Simulation summary

DFT (r2SCAN) predicts that Ba2Ag3Se2S2 (I4/mmm) has a bulk modulus of 46 GPa.

Experimentally, Cs2MnCl4 (α (low-temperature, K2NiF4 type), I4/mmm) has an ordered moment of 4.9 μB (for Mn, 4.2 K, neutron diffraction). DFT (r2SCAN) gives cesium tetrachloromanganate(II) (C2/m) a largest spin moment on one atom of 4.501 μB.

DFT (r2SCAN) predicts that MnFeAl(110) (P4/nmm) (7.9 Å thick) (remark: doubtful: the cell isn't fully relaxed) has a calculated band gap of 0.0 eV.

hybrid DFT (HSE06) gives a neutral Se-on-Ag antisite in LiAgGa2Se4 (I-4) (32-atom cell, from the pure elements) (remark: doubtful: it includes the strain energy of another functional's geometry) a formation energy of 2.3 eV.

r2SCAN+rVV10 gives the (110) surface of MgVRu2 (P4/mmm) (8.4 Å film) a density of states within about 0.2 eV of the Fermi level of 0.760 states/eV per atom.

DFT (r2SCAN) gives HfZrCu6(11-20) (R-3) (3.7 Å thick) a surface energy of 2.0 J/m2.

DFT (PBEsol) gives a neutral Ba vacancy (site 2 of 3) in Ba5LaO6 (C2/m) (36-atom cell, from the pure elements) a formation energy of 1.3 eV.

DFT (PBEsol) gives Cd incorporated on the Mg sublattice (Cd_Mg) (12-fold site) in magnesium germanide (P4/nmm) (site fraction 1/16) a density of states within about 0.4 eV of the Fermi level of 0.271 states/eV per atom.

BEEF-vdW predicts that a (100)-oriented slab of CaBi2F8 (~8 Å thick, indexed on the ordered crystal's axes) has an electron affinity of 4.3 eV.

In experiments on bulk YInO3 (P63cm), the band gap is 3.8 eV (powder, diffuse reflectance edge). HISS gives the (100) surface of YInO3 (Pnma) (11.6 Å film) a calculated band gap of 4.2 eV.

HSE06+D3(BJ) gives PbMn2Br6 (C2/m) a largest spin moment on one atom of 4.662 μB.

hybrid DFT (HSE06) gives SrN6(010) (Fddd) (5.7 Å thick) a surface energy of 0.3 J/m2.

HSEsol gives Cd3Hg2S3Se2(100) (C2) (4.7 Å thick) a calculated smallest direct gap of 3.149 eV.

BEEF-vdW gives BaSr3S4(110) (P4/mmm) (15.2 Å thick) (remark: doubtful: it includes the strain energy of another functional's geometry) a surface energy of 0.4 J/m2.

PET-OMat-S (machine-learned potential) predicts that Y3MnAl3Si2 (P-62m) (remark: not the ground state) has a formation energy of -0.6 eV/atom.

WC predicts that Ca incorporated on the Mg sublattice (Ca_Mg) in Mg2NiAl3 (P6_3/mmc) (8.33% Ca doping) has a density of states within about 0.4 eV of the Fermi level of 0.320 states/eV per atom.

DFT-LDA gives Bi incorporated on the Ti sublattice (Bi_Ti) in Ti3InN (R-3m) (site fraction 1/21) (remark: doubtful: it includes the strain energy of another functional's geometry) a substitution energy of 4.4 eV.

DFT (PBEsol) gives Y5N(11-20) (R-3m) (6.9 Å thick) a work function of 2.9 eV.

hybrid DFT (HSE06) predicts that Hf2Ti2Al3 (Cmmm) has a density of states within about 0.4 eV of the Fermi level of 0.407 states/eV per atom.

DFT (PBEsol) gives CrAu12Ag3 (P4/mmm) a lattice constant a of 4.087 Å and a lattice constant c of 16.06 Å.

DFT (r2SCAN) predicts that SrRh2SiGe (I4mm) has a density of states within about 0.4 eV of the Fermi level of 0.321 states/eV per atom.

DFT (r2SCAN) gives Mo incorporated on the Sn sublattice (Mo_Sn) in chalcopyrite zinc tin phosphide (site fraction 1/10) a net spin moment of the cell of 2 μB and a largest spin moment on one atom of 1.260 μB.

r2SCAN+rVV10 gives a neutral native Te interstitial (Te_i) in V2Pt3Se5Te5 (P1) (30-atom supercell) a density of states within about 0.4 eV of the Fermi level of 0.317 states/eV per atom, a spin polarisation near the Fermi level of 26.91 %, a net spin moment of the cell of 4.789 μB and a largest spin moment on one atom of 1.430 μB.

AM05 predicts that a neutral native Y interstitial (Y_i) in YGa3 (Pm-3m) (32-atom supercell) has a density of states within about 0.4 eV of the Fermi level of 0.417 states/eV per atom.